Ge2Bi2Te5 in Cm, (010) plane strained biaxially by +1% by optB88-vdW -> volume 35.4 Å³ per atom
LiNbO3-type zinc metagermanate, (0001) plane strained biaxially by -2% by rigid-ion Morse (force field) -> volume 9.2 Å³ per atom
α-copper indium selenide, (110) plane strained biaxially by +0.5% by PET-OMAD-S (machine-learned potential) -> volume 24.2 Å³ per atom [experimental value: unstrained CuInSe2 (I-42d): volume 24.24 Å³/atom (diffraction)]
arsenopyrite (iron arsenide sulfide), (100) plane strained biaxially by +2% by GGA-PBEsol (remark: doubtful) -> mean electron mass 3.03 electron masses
InAlGaAs3 in Cm by r²SCAN+D3(BJ) (remark: doubtful: it includes the strain energy of another functional's geometry) -> energy of formation -0.43 eV per atom
CsCd4As3 in P4/mmm by GGA-PBEsol (remark: doubtful: the gap is so narrow that the bands may be crossed or inverted) -> theoretical smallest direct gap 0.138 eV
BaSrRu2O6 in Imm2 by DFT-LDA (remark: doubtful) -> density of states within about 0.2 eV of the Fermi level 0.758 states/eV per atom
AgSe2NbO7 in Cmcm by DFT-LDA (remark: doubtful: it includes the strain energy of another functional's geometry) -> energy of formation -1.54 eV per atom
FePtPdNi in Pmmm, (010) in-plane biaxial strain of -4.5%, no out-of-plane cell relaxation by GGA-PBEsol -> theoretical band gap 0.00 eV
W4GaSe8 in F-43m by GFN1-xTB (tight binding) (remark: without LO-TO splitting) -> top optical phonon 306 cm⁻¹
zinc blende iron monoxide in F-43m by HSE06 hybrid DFT (remark: not the ground state) -> theoretical band gap 0.00 eV
MoAsBr in R3m by GGA-PBE -> hole mass (harmonic mean over directions) 1.143 m_e
CdHgMn2S4 in P3m1 by PET-OMat-S (machine-learned potential) (remark: not the ground state) -> elastic constant C44 14.64 GPa
RuMoN2 in R-3m by GGA-PBE -> volume 10.0 Å³ per atom
GaAlAs2 in Cm, -0.8% uniaxial strain along [100] by GFN1-xTB (tight binding) -> energy relative to the unstrained cell 0.423 meV/atom, uniaxial stress, positive in tension -0.747 GPa
PtNiAl3 in P3m1, (11-20) plane strained biaxially by -0.5% by PET-OMat-S (machine-learned potential) -> energy relative to the unstrained cell 0.643 meV/atom, mean in-plane stress, positive in tension -1.377 GPa